{"compound": "trigonal ZrCu2As2", "space_group": "P-3m1", "method": "SOGGA11", "atomic volume [Å³ per atom]": 18}
{"compound": "rhombohedral potassium sodium niobate", "space_group": "R3m", "method": "r2SCAN", "atomic volume [Å³ per atom]": 13}
{"compound": "monoclinic calcium diantimonide", "space_group": "P21/m", "method": "r2SCAN", "remark": "doubtful: this method may have relaxed the cell to another structure than the given one", "atomic volume [Å³ per atom]": 29}
{"compound": "tetragonal ZnBeSi2As4", "space_group": "I-4", "method": "r2SCAN", "atomic volume [Å³ per atom]": 20}
{"compound": "orthorhombic Co2LaSi2", "space_group": "Fmmm", "observed": "Co2LaSi2 (I4/mmm): volume 16.27 Å³/atom (diffraction)", "method": "SevenNet-0 (machine-learned potential)", "atomic volume [Å³ per atom]": 16}
{"compound": "cubic RhLiAg2H6", "space_group": "Fm-3m", "method": "vdW-DF3-opt1", "atomic volume [Å³ per atom]": 9}
{"compound": "half-Heusler BiMgCu", "system": "P = 3 GPa", "method": "HSE06", "atomic volume [Å³ per atom]": 21}
{"compound": "trigonal BaSbBiO6", "space_group": "P312", "method": "HSE06", "atomic volume [Å³ per atom]": 17}
{"compound": "Ba2MgAl2As4", "space_group": "C2/m", "method": "r2SCAN", "atomic volume [Å³ per atom]": 26}
{"compound": "AgInP2Se5S", "space_group": "P1", "method": "BEEF-vdW", "atomic volume [Å³ per atom]": 27}
{"compound": "monoclinic InSbSeTe2", "space_group": "C2/m", "system": "+1% strain applied along the [010] axis", "method": "optB88-vdW", "atomic volume [Å³ per atom]": 32}
{"compound": "tetragonal ZnMgO2", "space_group": "P-4m2", "system": "+1% strain applied along the [001] axis", "method": "BLYP", "atomic volume [Å³ per atom]": 13}